Computed values

Q: What does PBE+D3(BJ) give for a sheet of Re3Se4Cl in P-1 (2 layers)?
A: The ionisation energy is 6.3 eV.

In the lab, MoP (P-6m2) shows a = 3.22, c = 3.19 Å and a density of 7.2 g/cm³ (X-ray).
Task: estimate the DFT (PBEsol) result for WC-type MoP.
Answer: a-axis lattice constant 3.206 Å, lattice parameter c 3.170 Å, crystallographic density D$_{x}$ 7.471 g/cm³, average nearest-neighbor distance ⟨d$_{NN}$⟩ 2.437 Å and shortest interatomic distance 2.437 Å